First-principles data

Formula & Symmetry & Case & Method & Remark & Result & measured \\
\hline
CGe2Si7 & R3m & - & LAK & doubtful & D(E) averaged from about 0.2 eV below to about 0.2 eV above EF 0.032 states/eV per atom & - \\
cubic TiC & - & at a pressure of 9 GPa & revTPSS & - & D(E) averaged from about 0.2 eV below to about 0.2 eV above EF 0.144 states/eV per atom & - \\
rocksalt NbC & - & - & GGA-PBEsol & - & D(E) averaged from about 0.2 eV below to about 0.2 eV above EF 0.357 states/eV per atom; average vF 8.253 10⁵ m/s & - \\
C40 TaSi2 & P6422 & - & SCAN & - & D(E) averaged from about 0.2 eV below to about 0.2 eV above EF 0.336 states/eV per atom & - \\
KLaRu2O6 & P4/mmm & biaxially strained by -3% in the (100) plane & GGA-PBEsol & - & D(E) averaged from about 0.2 eV below to about 0.2 eV above EF 0.543 states/eV per atom; maximum site-projected spin moment 0.000 Bohr magnetons; strain energy 29.70 meV atom⁻¹; ⟨σ∥⟩ (tension positive) -14.65 GPa & - \\
marcasite-type NiSb2 & - & biaxially strained by -0.5% in the (010) plane & LDA & - & D(E) averaged from about 0.2 eV below to about 0.2 eV above EF 0.407 states/eV per atom; strain energy 0.688 meV atom⁻¹; ⟨σ∥⟩ (tension positive) -1.082 GPa & - \\
κ-Fe3AlC & - & - & GGA-PBEsol & - & D(E) averaged from about 0.2 eV below to about 0.2 eV above EF 0.965 states/eV per atom; near-EF spin polarization -57.37 %; maximum site-projected spin moment 1.057 Bohr magnetons & - \\
NbRuCoAl & P4mm & +2% strain along the [001] axis, no transverse cell relaxation & GGA-PBE & - & D(E) averaged from about 0.2 eV below to about 0.2 eV above EF 0.809 states/eV per atom; average vF 2.639 10⁵ m/s; strain energy 5.959 meV atom⁻¹; uniaxial stress σ (positive in tension) 6.199 GPa & - \\
body-centered cubic W & - & - & SCAN & - & D(E) averaged from about 0.2 eV below to about 0.2 eV above EF 0.408 states/eV per atom; average vF 9.072 10⁵ m/s; free-carrier plasma energy averaged over all directions 8.132 eV; ρ × λ (directional average) 7.905 10⁻¹⁶ Ω m² & plasma energy = 6.41 eV (Drude fit by eye to infrared optical constants); W (Im-3m): product of resistivity and mean free path = 10.1 10⁻¹⁶ Ω m² (film, by Fuchs' model, Fuchs-Sondheimer fit of resistivity against thickness) \\
ZnGa2 & Fm-3m & - & rev-vdW-DF2 & - & D(E) averaged from about 0.2 eV below to about 0.2 eV above EF 0.346 states/eV per atom; average vF 13.43 10⁵ m/s & - \\
SbAlAs2 & P3m1 & on the lattice of GaAlAs2 & GGA-PBE & - & D(E) averaged from about 0.2 eV below to about 0.2 eV above EF 0.332 states/eV per atom; average vF 7.053 10⁵ m/s & - \\
HfTiB2 & P2_1/m & biaxially strained by +0.5% in the (001) plane & GGA-PBE & - & D(E) averaged from about 0.2 eV below to about 0.2 eV above EF 0.514 states/eV per atom; strain energy 0.631 meV atom⁻¹; ⟨σ∥⟩ (tension positive) 2.155 GPa & - \\
HfZr2N3 & I4/mmm & biaxially strained by +2% in the (100) plane & GGA-PBE & doubtful: the k-mesh, or the interpolation on it, may be too coarse & D(E) averaged from about 0.2 eV below to about 0.2 eV above EF 0.310 states/eV per atom & - \\
PdPb2 & I4/mcm & - & r²SCAN & - & D(E) averaged from about 0.2 eV below to about 0.2 eV above EF 0.469 states/eV per atom & - \\
InGa2SbBi2 & P3m1 & biaxially strained by +0.75% in the (0001) plane & GGA-PBEsol & - & D(E) averaged from about 0.2 eV below to about 0.2 eV above EF 0.075 states/eV per atom; strain energy 0.969 meV atom⁻¹; ⟨σ∥⟩ (tension positive) 0.639 GPa & - \\
TiPdZn2 & P4/mmm & lattice fixed to that of TiNiZn2 & GGA-PBEsol & - & D(E) averaged from about 0.2 eV below to about 0.2 eV above EF 0.743 states/eV per atom; average vF 3.740 10⁵ m/s & - \\
Ti3Mo3Si4 & Amm2 & - & GGA-PBE & - & D(E) averaged from about 0.2 eV below to about 0.2 eV above EF 0.752 states/eV per atom & - \\
HfReS2Se2 & P-6m2 & +3.6% biaxial strain in the (0001) plane & GGA-PBE & - & D(E) averaged from about 0.2 eV below to about 0.2 eV above EF 0.356 states/eV per atom & - \\
Ni3Fe3Sn2 & P-6m2 & - & GGA-PBE & - & D(E) averaged from about 0.2 eV below to about 0.2 eV above EF 0.844 states/eV per atom; near-EF spin polarization -42.18 %; maximum site-projected spin moment 2.291 Bohr magnetons & - \\
SrPb & Cmcm & -1% uniaxial deformation along [100] & GGA-PBEsol & - & D(E) averaged from about 0.2 eV below to about 0.2 eV above EF 0.455 states/eV per atom; average vF 4.521 10⁵ m/s; strain energy 0.621 meV atom⁻¹; uniaxial stress σ (positive in tension) -0.491 GPa & - \\
PdTe2 & P-3m1 & - & GGA-PBEsol & - & D(E) averaged from about 0.2 eV below to about 0.2 eV above EF 0.463 states/eV per atom; average vF 7.116 10⁵ m/s & - \\
Pd6InBBi & P-6 & lattice fixed to that of Pd6AlBBi & r²SCAN & - & D(E) averaged from about 0.2 eV below to about 0.2 eV above EF 0.306 states/eV per atom & - \\
NbCo2Al & P4/mmm & lattice fixed to that of MoCo2Al & LDA & - & D(E) averaged from about 0.2 eV below to about 0.2 eV above EF 0.675 states/eV per atom; average vF 4.180 10⁵ m/s & - \\
Fe2GaAs & P21 & -2% biaxial strain in the (001) plane & optB88-vdW & - & D(E) averaged from about 0.2 eV below to about 0.2 eV above EF 0.982 states/eV per atom & - \\